Calculated properties

InAl4N5 in I-4
functional: DFT-PBEsol
calculated band gap: 2.78 eV
measured: Al0.8In0.2N (alloy, P63mc): band gap = 4.24 eV (film, along c, 300 K, spectroscopic ellipsometry)

FeB2 in Pmmn, #59
functional: DFT-PBEsol
density: 5.728 g/cm³
mean distance to the nearest neighbour: 1.869 Å
lattice constant a: 2.752 Å
lattice constant b: 4.373 Å
lattice constant c: 3.733 Å
mean distance from the Fe site to its 8 nearest neighbours: 2.053 Å

TiSnPtS6 in P3m1, +3.6% shear strain between [1-100] and [11-20]
functional: r2SCAN+D3(BJ)
lowest optical phonon at the zone centre (negative if imaginary): 22.71 cm⁻¹

Sr3Al2As4 in C2/c, -0.75% biaxial strain in the (100) plane
functional: DFT (r2SCAN)
lattice constant a: 13.61 Å
lattice constant b: 10.39 Å
lattice constant c: 6.800 Å
density: 4.257 g/cm³
mean distance to the nearest neighbour: 2.671 Å
shortest distance from As to its first shell of neighbours: 2.460 Å
measured: unstrained Sr3Al2As4 (monoclinic, C2/c): density = 4.259 g/cm³ (200 K, from X-ray cell)

rock-salt ZnO, +0.75% biaxial strain in the (110) plane
functional: rigid-ion Morse (force field)
volume: 9.1 Å³ per atom
measured: unstrained ZnO (P63mc): volume = 11.90 Å³/atom (298 K, diffraction)

Y3Tl3S3TeSe2 in Cm
functional: hybrid DFT (HSE06)
formation energy: -1.56 eV per atom

Ca2Al2Se5 in Ima2
functional: MACE-MPA-0 (machine-learned potential)
volume: 25.1 Å³ per atom

SrAuH3 in R3m, #160
functional: hybrid DFT (HSE06)
mean distance to the nearest neighbour: 1.881 Å
lattice constant a: 5.514 Å
mean distance from the Sr site to its 9 nearest neighbours: 2.746 Å

YPSe4 in P-1, #2
functional: TASK
remark: doubtful
hole mass (harmonic mean over directions): 1.262 m_e

Hf2TaSe4Te2 in P3m1, +0.5% uniaxial strain along [1-100]
functional: HSE06+D3(BJ)
volume: 23.9 Å³ per atom

ordered BaMg0.5Cd0.5ZnSe3 in C2/m, #12
functional: hybrid DFT (HSE06)
calculated band gap: 2.87 eV

Sr5MgO6 in C2/m, #12
functional: DFT (r2SCAN)
remark: without LO-TO splitting
highest zone-center phonon frequency: 464 cm⁻¹

TiRh4 in I4/m, #87
functional: LAK
remark: doubtful: it includes the strain energy of another functional's geometry
formation energy: -0.42 eV per atom

MgY2ScN in P4/mmm, #123
functional: DFT-PBEsol
density of states within about 0.2 eV of the Fermi level: 0.718 states/eV per atom
shear modulus (Hill average): 57.38 GPa
Young's modulus (Hill average): 139.6 GPa
elastic constant C11: 154.0 GPa
elastic constant C12: 26.43 GPa
elastic constant C13: 56.01 GPa

In3Ga5P8 in P3m1
functional: PET-OMat-S (machine-learned potential)
formation energy: -0.31 eV per atom

Ga2PSb in R3m
functional: DFT (r2SCAN)
volume: 24.4 Å³ per atom